Simulation summary

pyrite-type MgO2 was studied in r2SCAN, where its shear modulus G equals 94 GPa and its tensile modulus equals 231 GPa.
Within our DFT code (PBEsol), 30 nm of Si with 1×10²¹ cm⁻³ As on 1×10¹⁸ cm⁻³ B, after 0.024 s at 1250 °C with 0.8 times the interstitials is found to have a dopant drive-in distance of 5.00 nm, a R_□ of 188 Ω/sq, a junction slope of 0.598 nm/decade and an active surface doping concentration of 22.0 10¹⁹ cm⁻³.
Within r2SCAN, RuB4S4 (P1, no. 1) is found to have a bulk modulus B_0 of 138 GPa.
Within PBE, Sr2NbMo3P4 (P42/mcm) is found to have a total magnetic moment per atom of 0.00 Bohr magnetons per atom.
CuGaSe2:Li ([Li] = 10^19 cm⁻³, growth temperature 600 °C, anion share 1, Cu share 1) was studied in VASP (PBEsol with hybrid band edges), where its acceptor level E_A equals 0.0408 eV, its log10 of the compensating charge concentration in cm⁻³ equals 19.79 and its dopant supersaturation equals -0.483 eV.
Within r²SCAN+rVV10, a (0001)-oriented surface of Th3BS (P3m1, no. 156) is found to have a surface energy γ of 0.96 J/m².
Pt/Ru(0001) under −2% strain at 300 °C and 3000 Pa was studied in our DFT code (PBE) (remark: counted from water less hydrogen), where its energy of O* equals 1.96 eV.
A (001)-oriented surface of BiSCl (Pnma, no. 62) was studied in r²SCAN+rVV10, where its surface energy γ equals 0.27 J/m².
Within HSE06, PbSnO4 (P2/c, no. 13) is found to have a calculated bandgap of 1.48 eV.
HgWO4 (C2/c) was studied in r²SCAN+D4, where its total magnetic moment per atom equals 0.00 Bohr magnetons per atom.
HfCo2Ge2 (I4/mmm, no. 139) was studied in r2SCAN, where its ρ_calc equals 10.36 g/cc, its E_compound − E_competing phases equals 109 meV atom⁻¹, its E_coh equals 5.04 eV per atom and its density of states at the Fermi energy equals 0.47 per eV per atom.
ThSi (Pnma, no. 62) was studied in PBE, where its ρ_calc equals 8.89 g/cc, its E_compound − E_competing phases equals -52 meV atom⁻¹, its E_coh equals 6.12 eV per atom and its density of states at the Fermi energy equals 0.66 per eV per atom. In the lab, it shows a density of 8.962 g/cm³ (X-ray).
Pd deposited on −2%-strained Pd(100) at 560 K and 5 ML/s was studied in PBE, where its on-terrace diffusion activation energy E_a equals 0.703 eV.
Within r2SCAN, CeN (Fm-3m) is found to have a V/N of 16.4 Å^3/atom. Experiment gives it a volume of 15.73 Å³/atom (diffraction).
Sn solute in (001)-oriented Si (−2.3% strain) in contact with Sb at Δμ = −0.02 eV was studied in our DFT code (LDA), where its chemical potential for surface clearing equals -0.853 eV, its mean value of the surface stress equals -0.277 N/m, its absolute chemical potential offset from the nearest phase boundary equals 0.83 eV and its segregation energy E_seg equals -0.323 eV.
ThCl4 (I41/a) was studied in r²SCAN with spin-orbit coupling, where its VB-edge spin splitting Δ_v from r2SCAN equals 0.000 meV, its r2SCAN Rashba coefficient α_R at the valence band maximum equals 0.00 eV Å, its r2SCAN spin splitting at the conduction band minimum equals 0.000 meV, its Rashba parameter at the conduction band minimum (r2SCAN) equals 0.00 eV Å and its valley splitting Δ_v of the valence band edge at the r²SCAN level equals 0.000 meV.